Computed values

Task: estimate the PBE0 result for CsKAs3 [Fmmm].
Answer: computed Eg 1.5 eV

Task: estimate the r2SCAN+D3(BJ) result for ZrTaSn2S8 [P2/m] (+2.4% biaxial strain in the (100) plane).
Answer: DOS near EF (about ±0.4 eV) 0.206 states/eV per atom, E_strained − E_unstrained 5.707 meV atom⁻¹ and average in-plane stress (tensile positive) 1.639 GPa

Q: What does r²SCAN give for ScAgSi [P-62m, #189]?
A: The average volume per atom is 18 Å³/atom.

Task: estimate the r²SCAN result for KSc2Br6 [P-31m].
Answer: heat of formation -2.0 eV/atom

Q: What does WC give for Hf2ZrSnO8 [P-42m, #111]?
A: The computed lowest direct bandgap is 3.979 eV.

Task: estimate the LDA result for SnSSe [Ima2, #46] (Ima2 atomic arrangement with 57% mixed pairs).
Answer: computed Eg 1.4 eV
As measured, SnSSe (alloy, P-3m1) has a band gap of 1.59 eV (nanostructure, diffuse reflectance).

Task: estimate the HSE06 result for LaSn [Pm-3m].
Answer: average volume per atom 31 Å³/atom

Task: estimate the PBEsol result for Ag2CuPO4 [P1] (-0.8% uniaxial strain along [001]).
Answer: computed lowest direct bandgap 0.930 eV

Q: What does Stillinger-Weber (force field) give for ordered Hg0.2Zn0.4Cd0.4S0.2Te0.8 [P1, #1] (P1 atomic arrangement with 50% mixed pairs)?
A: The average volume per atom is 30 Å³/atom.

Q: What does PBEsol give for Mn2Ni3 [R-3m, #166] ((10-10) in-plane biaxial strain of -3.6%, no out-of-plane cell relaxation) (remark: doubtful: the reference from which the result counts may be unsound)?
A: The E_strained − E_unstrained is 51.32 meV atom⁻¹.

Q: What does PBEsol give for ordered In0.5Ga0.5As0.25Sb0.75 [P4mm, #99]?
A: The cell length a is 4.130 angstrom, the unit-cell edge length c is 11.50 angstrom, the ρ is 6.852 g/cm3 and the average distance from each atom to its closest neighbor is 2.744 angstrom.

Task: estimate the TPSS result for niobium disulfide [P63mc, #186].
Answer: DOS near EF (about ±0.2 eV) 0.612 states/eV per atom

Task: estimate the r²SCAN result for ordered PbHgS1.5Te0.5 [R3m, #160].
Answer: conduction-band effective mass 0.14 m_e

Q: What does r²SCAN give for Ti4CoCu8Al3 [P4/mmm, #123] (+1.6% equibiaxial strain in (001)) (remark: doubtful)?
A: The E_strained − E_unstrained is 2.624 meV atom⁻¹ and the average in-plane stress (tensile positive) is 1.876 GPa.

Task: estimate the EAM (force field) result for Pd3CoPtNi5 [Pm, #6].
Answer: average volume per atom 13 Å³/atom

Q: What does RS-DDH give for BaAlBO3F2 [P63/m, #176] (pressure: 12 GPa)?
A: The computed Eg is 10.7 eV.
Measurements on BaAlBO3F2 (P-62c) at ambient pressure find an optical gap of 7.52 eV (UV absorption edge).

Q: What does EAM (force field) give for Fe6PtPd [Fm-3m, #225] ([001] axis strained uniaxially by +0.5%)?
A: The E_strained − E_unstrained is 0.048 meV atom⁻¹ and the uniaxial tensile stress (negative in compression) is 0.256 GPa.

Task: estimate the PBEsol result for Ag2Co8Ni [C2/m, #12].
Answer: DOS near EF (about ±0.4 eV) 0.987 states/eV per atom, spin polarisation of the electronic states near the Fermi level -65.78 % and largest atomic spin magnetic moment 1.718 μ_B

Task: estimate the LDA result for Cs3AuGe4 [Pmmn, #59] ([010] axis strained uniaxially by -1.5%).
Answer: conduction-band effective mass 0.71 m_e

Q: What does HSE06+D3 give for C4H20B4Cl2N2O6 [P-1, #2] (pressure: 1 GPa)?
A: The cell length a is 5.053 angstrom, the unit cell dimension b is 8.525 angstrom, the ρ is 1.518 g/cm3, the average distance from each atom to its closest neighbor is 1.150 angstrom, the shortest bond length from Cl to its first coordination sphere is 2.048 angstrom and the distance from chlorine to the furthest atom in its first coordination sphere is 2.142 angstrom.

Task: estimate the vdW-DF3-opt2 result for Sc4Sb3Se [Cmmm, #65].
Answer: average volume per atom 24 Å³/atom

Q: What does MACE-MPA-0+D3(BJ) (machine-learned potential) give for lithium orthovanadate [C2/m, #12]?
A: The average volume per atom is 9 Å³/atom.
As measured, Li3VO4 (Pmn21) has a volume of 10.65 Å³/atom (diffraction).

Task: estimate the HSE06+D3 result for SiNH6F [R3m, #160] (pressure: 0.5 GPa).
Answer: cell length a 4.524 angstrom, ρ 1.251 g/cm3, average distance from each atom to its closest neighbor 1.299 angstrom, distance from hydrogen to the furthest atom in its first coordination sphere 1.468 angstrom and relative volume change -3.111 %

Task: estimate the WC result for MnPtS2 [R-3m, #166].
Answer: magnetization M 0.5 μB per atom